First-principles data

Task: estimate the AM05 result for WZ aluminum arsenide ((10-10)-plane biaxial strain: -2%).
Answer: volume 23 Å3/atom
In the lab, unstrained AlAs (F-43m) shows a volume of 22.67 Å³/atom (diffraction).

Task: estimate the DFT-PBE result for HfZrTa2O8 (Pmmm).
Answer: density 8.398 g cm⁻³, mean nearest-neighbour distance 2.064 Å, lattice parameter a 3.132 Å, unit-cell edge length b 6.920 Å, cell length c 6.930 Å and mean distance d_avg of the 6 nearest atoms from the Ta site 2.075 Å

Q: What does PET-OMat-S (machine-learned potential) give for a 2D slab of GeBi2Te4 (in-plane strain: +2%, biaxial)?
A: The E(ε) − E(0) is 4.916 meV/atom and the avg. in-plane σ2D (tension > 0) is 1.574 N/m.

Task: estimate the EAM (force field) result for NiPd (P-6m2).
Answer: incompressibility 152 GPa

Task: estimate the HSE06@PBE result for Cd2Hg2Cl3I5 (Pmm2) (+3% biaxial strain in the (001) plane, other dimensions held).
Answer: theoretical energy gap 2.1 eV

Q: What does PET-OMat-S (machine-learned potential) give for V4Co4SnSi3 (P-43m)?
A: The volume is 14 Å3/atom.

Q: What does DFT (LDA) give for In6N5P (P3m1) (-1.6% biaxial strain in the (0001) plane)?
A: The density of states within about 0.4 eV of the Fermi energy is 0.072 states/eV per atom.

Q: What does PET-OMat-S (machine-learned potential) give for HfNb3O8 (C222) (remark: without LO-TO splitting)?
A: The top zone-centre optical mode is 748 cm^-1.

Q: What does DFT (r2SCAN) give for ThGa (Pnma) (+1.5% [001] uniaxial strain, lateral dimensions fixed)?
A: The density of states within about 0.4 eV of the Fermi energy is 0.832 states/eV per atom, the E(ε) − E(0) is 2.615 meV/atom and the applied uniaxial stress (σ > 0 for tension) is 2.146 GPa.

Q: What does DFT-PBE give for Ti5SiN8 (I-4) (+2% [100] uniaxial strain, lateral dimensions fixed) (remark: doubtful)?
A: The harmonic mean of the directional hole effective masses is 1.472 m_e.

Task: estimate the DFT-PBE result for Na3SI (Pm-3m).
Answer: transverse wave speed cT in a polycrystalline solid 2.141 km s⁻¹ and Debye temperature (elastic) 227.2 K

Q: What does MACE-MPA-0 (machine-learned potential) give for θ-TaN (P-6m2) (-1.2% biaxial strain in the (0001) plane) (remark: without LO-TO splitting)?
A: The top zone-centre optical mode is 471 cm^-1.

Task: estimate the DFT-PBEsol result for HfZrTiN3 (I4mm) ((100)-plane biaxial strain: +2.25%).
Answer: volume 11 Å3/atom

Task: estimate the DFT-PBE result for TeMoO6 (P4mm).
Answer: incompressibility 162 GPa

Task: estimate the DFT-PBEsol result for PbSc2B2Se7 (R32) (remark: doubtful: it includes the strain energy of another functional's geometry).
Answer: formation enthalpy -0.6 eV atom⁻¹

Q: What does DFT-PBE give for TaCo4Al (P-3m1) (spins ferromagnetic)?
A: The theoretical energy gap is 0.0 eV.

Q: What does DFT-PBEsol give for PtIrGeSi (Pm)?
A: The formation enthalpy is -0.6 eV atom⁻¹.

Q: What does DFT-PBE give for Y2AlBN4 (Cm)?
A: The density is 4.208 g cm⁻³, the mean nearest-neighbour distance is 1.781 Å, the lattice parameter a is 11.21 Å, the unit-cell edge length b is 3.472 Å, the cell length c is 6.208 Å and the β (conventional cell) is 117.4 °.

Task: estimate the PET-MAD-S 1.6 (machine-learned potential) result for β-silicon nitride (P63/m) (starting from the P63 structure).
Answer: total energy with respect to the P31c structure -1.60 meV/atom

Task: estimate the DFT-PBEsol result for Li2ZrWO6 (R3) (-1% biaxial strain in the (0001) plane) (remark: doubtful: the result may have an error that comes from the set-up or the analysis).
Answer: average electron effective mass 1.26 m_e

Q: What does DFT-PBE give for ZnBi2SnO6 (R3)?
A: The average electron effective mass is 2.03 m_e.

Task: estimate the MACE-MPA-0 (machine-learned potential) result for GdLaRu4Si4 (Cmmm).
Answer: incompressibility 126 GPa

Q: What does AM05 give for Bi2RuFeO6 (Pmm2) (remark: doubtful: it includes the strain energy of another functional's geometry)?
A: The formation enthalpy is -1.0 eV atom⁻¹.

Task: estimate the PBE+D3(BJ) result for CuHFCl (R3m) ((0001)-plane biaxial strain: -1%) (remark: doubtful).
Answer: cell length c 16.33 Å